RuCuAl2 (P4/mmm) / PBEsol / second-order elastic constant C13 125.0 GPa / second-order elastic constant C33 251.4 GPa / second-order elastic constant C44 108.5 GPa / ħω_p (directional average) 5.590 eV / intraband plasma energy for polarisation parallel to the basal plane 5.853 eV / c-axis unscreened plasma energy 5.025 eV
Cs₅RbF₆ (P-3m1, no. 164) / PBEsol / second-order elastic constant C13 20.56 GPa / second-order elastic constant C33 36.84 GPa / second-order elastic constant C44 14.64 GPa
In₄Se₃S (P3m1, no. 156) / PBE+D3(BJ) / second-order elastic constant C13 13.83 GPa / second-order elastic constant C33 37.25 GPa / second-order elastic constant C44 11.27 GPa
ScSbSe₂Te (R3m, no. 160) / PBE+D3(BJ) / second-order elastic constant C13 19.15 GPa / second-order elastic constant C33 52.73 GPa / second-order elastic constant C44 19.94 GPa / Hill-averaged Poisson ratio 0.252
KLi₂PS₄ (I-42m, no. 121) / PBE / second-order elastic constant C13 18.35 GPa / second-order elastic constant C33 34.04 GPa / second-order elastic constant C44 16.85 GPa / Hill-averaged Poisson ratio 0.263 / longitudinal acoustic velocity (polycrystalline average) 4.988 km s⁻¹ / polycrystalline transverse sound velocity 2.829 km s⁻¹
BeCdZnSe₃ (P3m1, no. 156) / PBEsol / second-order elastic constant C13 40.99 GPa / second-order elastic constant C33 129.1 GPa / second-order elastic constant C44 21.87 GPa / Hill-averaged Poisson ratio 0.321 / longitudinal acoustic velocity (polycrystalline average) 4.273 km s⁻¹ / polycrystalline transverse sound velocity 2.193 km s⁻¹
LiAg₂ (P-3m1, no. 164) / PBEsol / second-order elastic constant C13 34.40 GPa / second-order elastic constant C33 114.1 GPa / second-order elastic constant C44 17.63 GPa / Hill-averaged Poisson ratio 0.340 / longitudinal acoustic velocity (polycrystalline average) 3.756 km s⁻¹ / polycrystalline transverse sound velocity 1.850 km s⁻¹
HgMgS2 (P63mc) / PBEsol / second-order elastic constant C13 41.33 GPa / second-order elastic constant C33 92.58 GPa / second-order elastic constant C44 13.37 GPa / Hill-averaged Poisson ratio 0.373 / longitudinal acoustic velocity (polycrystalline average) 4.008 km s⁻¹ / polycrystalline transverse sound velocity 1.801 km s⁻¹
HfSi₅N₈ (R-3m, no. 166) / GFN1-xTB (tight binding) / second-order elastic constant C13 130.1 GPa / second-order elastic constant C33 430.0 GPa / second-order elastic constant C44 143.4 GPa / Hill-averaged Poisson ratio 0.220 / longitudinal acoustic velocity (polycrystalline average) 8.877 km s⁻¹ / polycrystalline transverse sound velocity 5.316 km s⁻¹
InGa₂YN₄ (P-42m, no. 111) / PBEsol / second-order elastic constant C13 125.0 GPa / second-order elastic constant C33 209.2 GPa / second-order elastic constant C44 60.24 GPa
Mg4PI5 (P-62m) / PBE / second-order elastic constant C13 11.49 GPa / second-order elastic constant C33 45.87 GPa / second-order elastic constant C44 13.47 GPa / Hill-averaged Poisson ratio 0.340
ruthenium metal (Ru) / PBE / second-order elastic constant C13 175.7 GPa / second-order elastic constant C33 632.4 GPa / second-order elastic constant C44 183.7 GPa; vs experiment: C13 167.3 GPa, C33 624.2 GPa (hcp, single crystal, 298 K, adiabatic), C44 189.2 GPa (hexagonal, single crystal, 293 K, ultrasonic)
Pt₂IrIn (P4/mmm, no. 123) / PBEsol / second-order elastic constant C13 195.2 GPa / second-order elastic constant C33 347.6 GPa / second-order elastic constant C44 120.6 GPa / ħω_p (directional average) 5.781 eV / intraband plasma energy for polarisation parallel to the basal plane 5.997 eV / c-axis unscreened plasma energy 5.323 eV
MgBeSe₂ (R-3m, no. 166) / vdW-DF-cx (remark: doubtful: the cell isn't fully relaxed) / second-order elastic constant C13 74.66 GPa / second-order elastic constant C33 190.9 GPa / second-order elastic constant C44 78.69 GPa
MgGeSSe (R3m) / PBEsol / second-order elastic constant C13 42.87 GPa / second-order elastic constant C33 103.3 GPa / second-order elastic constant C44 44.58 GPa
In₂SeS (P6₃mc, no. 186) / PBE+D3(BJ) / second-order elastic constant C13 12.92 GPa / second-order elastic constant C33 37.06 GPa / second-order elastic constant C44 8.76 GPa
PbTaAsO₆ (P312, no. 149) / r²SCAN / second-order elastic constant C13 67.18 GPa / second-order elastic constant C33 120.8 GPa / second-order elastic constant C44 44.21 GPa / Hill-averaged Poisson ratio 0.317 / longitudinal acoustic velocity (polycrystalline average) 4.937 km s⁻¹ / polycrystalline transverse sound velocity 2.558 km s⁻¹
Pb₂SnTiO₆ (P4mm, no. 99) / PBE / second-order elastic constant C13 53.31 GPa / second-order elastic constant C33 52.38 GPa / second-order elastic constant C44 17.28 GPa / Hill-averaged Poisson ratio 0.316 / longitudinal acoustic velocity (polycrystalline average) 3.800 km s⁻¹ / polycrystalline transverse sound velocity 1.972 km s⁻¹
Ag₂ClI (R-3m, no. 166) / GFN1-xTB (tight binding) / second-order elastic constant C13 49.36 GPa / second-order elastic constant C33 55.32 GPa / second-order elastic constant C44 17.70 GPa / Hill-averaged Poisson ratio 0.397 / longitudinal acoustic velocity (polycrystalline average) 3.398 km s⁻¹ / polycrystalline transverse sound velocity 1.406 km s⁻¹
D022 Pd₃In, initially I4/mmm, polymorph 2 / r²SCAN / second-order elastic constant C13 149.5 GPa / second-order elastic constant C33 189.5 GPa / second-order elastic constant C44 79.23 GPa / energy relative to the I4/mmm (form 1) phase 5.730 meV per atom / Hill-averaged Poisson ratio 0.364 / longitudinal acoustic velocity (polycrystalline average) 4.463 km s⁻¹
PbZnSSe (R3m, no. 160) / PBE / second-order elastic constant C13 22.94 GPa / second-order elastic constant C33 75.58 GPa / second-order elastic constant C44 10.28 GPa / Hill-averaged Poisson ratio 0.336 / longitudinal acoustic velocity (polycrystalline average) 3.158 km s⁻¹ / polycrystalline transverse sound velocity 1.569 km s⁻¹
Ag₃Zn (R-3m, no. 166) / PBEsol / second-order elastic constant C13 76.83 GPa / second-order elastic constant C33 197.3 GPa / second-order elastic constant C44 31.44 GPa / Hill-averaged Poisson ratio 0.364 / longitudinal acoustic velocity (polycrystalline average) 4.013 km s⁻¹ / polycrystalline transverse sound velocity 1.854 km s⁻¹
Al₃PAs₂ (I-4m2, no. 119) / optB88-vdW / second-order elastic constant C13 52.12 GPa / second-order elastic constant C33 112.6 GPa / second-order elastic constant C44 56.96 GPa / Hill-averaged Poisson ratio 0.246 / theoretical Vickers hardness (Hv, empirical model) 6.695 GPa / longitudinal acoustic velocity (polycrystalline average) 6.407 km s⁻¹
CaZnO₂ (P-6m2, no. 187) / PBE / second-order elastic constant C13 64.68 GPa / second-order elastic constant C33 187.8 GPa / second-order elastic constant C44 60.57 GPa